Computed values

Compound  Space group  System  measured  Theory  Remark  Calculated energy band gap [eV]
wurtzite SiGe  P63mc  (10-10) surface, 13.6 Å film, hydrogen-capped  Si0.5Ge0.5 (alloy, amorphous): optical gap = 1.45 eV (film, hydrogenated a-Si,Ge:H, about 50 at.% Ge, glow discharge, Tauc plot)  HSE06@PBE  doubtful: the k-mesh, or the interpolation on it, may be too coarse  1.34
sulvanite-type Cu3TaSe4  P-43m, no. 215  -  band gap = 2.43 eV (powder, optical absorption)  PBEsol  -  1.55
(110)-oriented chalcopyrite CuAlSe2 surface  -  10.0 Å slab  bulk CuAlSe2 (I-42d): band gap = 2.7 eV  r2SCAN0  -  3.06
Ba2ZrSnO6  Fm-3m, no. 225  -  BaZr0.5Sn0.5O3 (alloy, Pm-3m): band gap = 4.2 eV (UV-vis diffuse reflectance at room temperature)  GW (G0W0@PBE)  -  6.10
GeSi3  P2/m, no. 10  -  -  PBE0@PBE  -  1.35
Zn5S3Te2  C2  -  -  HSE06@PBE  -  2.53
MgZnF4  Cmmm, no. 65  -  -  LDA  -  4.85
chalcopyrite-type LiPN2  -  -  -  HSE06@PBE  -  5.11
PtCuO2  Pmna  -  -  PBE  -  0.00
CoNiSi4  C2/m  (100) surface, 18.5 Å film  -  r2SCAN+rVV10  -  0.00
(001)-oriented FeSi-type RhSn surface  -  10.2 Å slab  -  PBEsol  -  0.00
BiSbTe3  R3m, no. 160  2D sheet, 3 monolayers  -  HSE06  -  0.56
(010)-oriented InBr surface  Cmcm, no. 63  18.1 Å slab  InBr (Cmcm): band gap = 2.13 eV (an indirect exciton gap, at 2 K, by wavelength-modulated absorption, on a single crystal)  HSE06  -  1.41
GaAlN2  P3m1  (11-20) surface, 4.7 Å film  -  PBE0@PBE  -  3.57
InGaO2  P3m1, no. 156  2D sheet, 3 monolayers  -  PBE+D3(BJ)  -  0.00
(10-10)-oriented TiCrP surface  P-62m, no. 189  16.5 Å slab  -  LDA  doubtful  0.00
(100)-oriented α-MgH2 surface  -  11.3 Å slab  -  r2SCAN+D3(BJ)  -  3.87
(11-20)-oriented NiAl3 surface  R-3m, no. 166  7.0 Å slab  bulk NiAl3 (Pnma): band gap = 0 eV (metallic, no gap)  PBEsol  -  0.00
AuBr  P42/ncm  sheet, 2 layers  -  PBE+D3  -  1.82
MgCd2Zn2Te5  Imm2, no. 44  -  -  PBE+D3  -  1.31
(11-20)-oriented In3P2As surface  P3m1, no. 156  6.4 Å slab  -  PBE+D3(BJ)  -  0.66
HfSiO4  I41/amd  -  HfSiO4 (amorphous): band gap = 6.0 eV  HSE06@PBE  -  7.49
(100)-oriented anatase TiO2 surface  I41/amd, no. 141  5.7 Å slab  bulk TiO2 (anatase, I41/amd): band gap = 3.2 eV  HSE06  -  3.71
Cs2TiBrICl4  I4mm  (100) surface, 7.4 Å film  -  B3LYP  -  3.02
Hf4Zr3ScSi4Ge4  Cm, no. 8  -  -  PBEsol  -  0.00
(100)-oriented Ta2WMo2 surface  C2/m, no. 12  6.5 Å slab  -  AM05  -  0.00
BaPbTi2O6  Pmm2, no. 25  -  -  SCAN  doubtful: it relaxed to a cell whose proportions differ from the given one's by over 8%  2.40
(11-20)-oriented MgZnTe2 surface  R3m, no. 160  8.8 Å slab  -  PBE0@PBE  -  3.63
(001)-oriented W2Ag surface  Fmmm, no. 69  13.9 Å slab  -  PBEsol  -  0.00
Al2SbAs  P-4m2, no. 115  -  -  HSE06  -  1.42
Cu2GaAlO4  P-3m1, no. 164  -  CuAl0.5Ga0.5O2 (alloy, R-3m): band gap = 2.84 eV (optical absorption)  r2SCAN+D3(BJ)-ATM  -  1.75
double perovskite Ba2YTaO6  Fm-3m, no. 225  -  band gap = 4.6 eV (powder, diffuse reflectance)  r2SCAN  -  3.98